Computed values

## PbZrHf2O8 [No. 111]
DD-PBE0 results
calculated E_g: 3.83 eV

## Sn2ZrS3Te3 [P3m1]
DFT-r2SCAN results
calculated E_g: 0.00 eV

## tetradymite-type Bi2Te2Se [R-3m], +4.5% uniaxial strain along [11-20], other dimensions held
LDA (VWN) results
remark: doubtful: the gap is so narrow that the bands may be crossed or inverted
calculated E_g: 0.06 eV
lab value: unstrained Bi2Te2Se (R-3m): band gap 0.3 eV

## SnNiCa [No. 129], [001] axis strained uniaxially by +2%
PBEsol+SOC results
calculated E_g: 0.00 eV

## LiC2O2 [No. 12]
r2SCAN0 results
calculated E_g: 4.68 eV

## As4S3 [No. 166]
r2SCAN+D3(BJ) results
remark: doubtful: the gap is so narrow that the bands may be crossed or inverted
calculated E_g: 0.09 eV

## HgSrGeSe4 [No. 40]
DFT-HSE06 results
calculated E_g: 2.10 eV
lab value: band gap 2.42 eV (powder)

## BiGaNi2Hf2 [No. 115], same cell size and shape as Hf2Pt2GaBi
QSGW results
calculated E_g: 0.27 eV

## Co4Sc5Si [No. 123]
DFT-HSE06 results
calculated E_g: 0.00 eV

## NiV6Si [No. 200]
DFT-PBEsol results
calculated E_g: 0.00 eV

## C9H5N [No. 2]
r2SCANh results
calculated E_g: 3.66 eV

## Li4BaSb2 [No. 166]
DFT-HSE06 results
calculated E_g: 1.01 eV